With PBE0, we obtain for Mg2Pb (space group Fm-3m) (on the r2SCAN structure) a computed direct gap Eg^dir of 1.16 eV.
With CAM-B3LYP, we obtain for TlBiTe₂ (space group R3̄m) (geometry: r2SCAN-rVV10) a computed direct gap Eg^dir of 2.66 eV.
Calculations on zinc blende InAs (space group F4̄3m) (geometry: r2SCAN-rVV10) with HSE06 hybrid DFT yield a computed direct gap Eg^dir of 0.43 eV. Experimentally, InAs (F-43m) has a band gap of 0.36 eV.
With MS2, we obtain for chalcopyrite AgGaSe2 (space group I-42d) a computed direct gap Eg^dir of 0.64 eV. When AgGaSe2 (I-42d) is measured, the band gap is 1.83 eV.
Calculations on BaTi₅O₁₁ (space group P2₁/c) with r2SCAN+D3 yield a computed direct gap Eg^dir of 3.13 eV.
With HSE06+D3, we obtain for EuBiW₂O₉ (space group Pnma) a computed direct gap Eg^dir of 2.92 eV.
Calculations on Ba5In4Te4S7 (space group Imm2) (on the r2SCAN+rVV10 structure) with GLLB-SC yield a computed direct gap Eg^dir of 2.35 eV. In the lab, it shows a band gap of 2.13 eV (optical absorption edge).
Calculations on In₂Te₃ (space group Imm2) with B3LYP yield a computed direct gap Eg^dir of 1.19 eV. When In2Te3 (F-43m) is measured, the smallest direct gap is 1.14 eV (298 K).
With HSE06 hybrid DFT, we obtain for Zn₂In₂S₅ (space group R3m) a computed direct gap Eg^dir of 0.80 eV. Experimentally, it has a band gap of 2.5 eV (IIIa, 300 K, direct, E perpendicular to c, reflection).
Calculations on LBO (LiB₃O₅) (r2SCAN-optimized structure) with DD-RSH-CAM yield a computed direct gap Eg^dir of 11.06 eV. When it is measured, the band gap is 7.78 eV (298 K, direct).
With G0W0 from r2SCAN, we obtain for BiTeI (space group P3m1) (geometry: r2SCAN-rVV10) a computed direct gap Eg^dir of 1.92 eV. In experiments on BiTeI (P-3m1), the band gap is 0.38 eV.
With r2SCAN0, we obtain for EuMg₂Sb₂ (space group P3̄m1) a computed direct gap Eg^dir of 2.79 eV.
Calculations on Ba₃GeS₅ (space group Pnma) (geometry: r2SCAN-rVV10) with TASK yield a computed direct gap Eg^dir of 3.14 eV. Measurements on it find a band gap of 3.0 eV (orthorhombic, single crystal).
Calculations on orthorhombic InVO₄ with PBE0 yield a computed direct gap Eg^dir of 5.60 eV.
With DFT (PBE), we obtain for Ca₁₂Al₁₄O₃₃ (space group I4̄) a computed direct gap Eg^dir of 2.01 eV. When Ca12Al14O33 (C12A7 cage structure, I-43d) is measured, the optical gap is 5.0 eV (approximate value).
Calculations on chalcopyrite CuGaSe2 (space group I-42d) with PBE0 yield a computed direct gap Eg^dir of 1.98 eV. As measured, it has a band gap of 1.68 eV (chalcopyrite, 300 K).
With PBE0, we obtain for beta-Bi₂Mo₂O₉ a computed direct gap Eg^dir of 4.76 eV. As measured, it has a band gap of 3.1 eV.
With QSGW with the vertex, we obtain for Li₃N (space group P6/mmm) (r2SCAN-optimized structure) a computed direct gap Eg^dir of 3.13 eV.
With rev-vdW-DF2, we obtain for Dy₂S₃ (space group Pnma) (remark: 4f levels left out) a computed direct gap Eg^dir of 0.68 eV. As measured, Dy2S3 (Pnma) has a band gap of 1.77 eV (orthorhombic).
With SCAN, we obtain for VOCl (space group Pmmn) a computed direct gap Eg^dir of 1.21 eV. In experiments on it, the band gap is 2.0 eV.
With TASK, we obtain for triphylite (LiFePO₄) (based on the r²SCAN + U crystal structure) a computed direct gap Eg^dir of 1.44 eV.
Calculations on K₄Ge(P₂S₆)₂ (space group C2/c) (geometry: r2SCAN-rVV10) with G0W0 from r2SCAN yield a computed direct gap Eg^dir of 4.00 eV.
Calculations on LiSrAl3N4 (space group P-1) with r2SCANh yield a computed direct gap Eg^dir of 4.37 eV.
With G0W0 from r2SCAN, plus r2SCAN's shift by spin-orbit coupling, we obtain for orthorhombic SiSe2 (space group Ibam) (on the r2SCAN+rVV10 structure) a computed direct gap Eg^dir of 3.73 eV.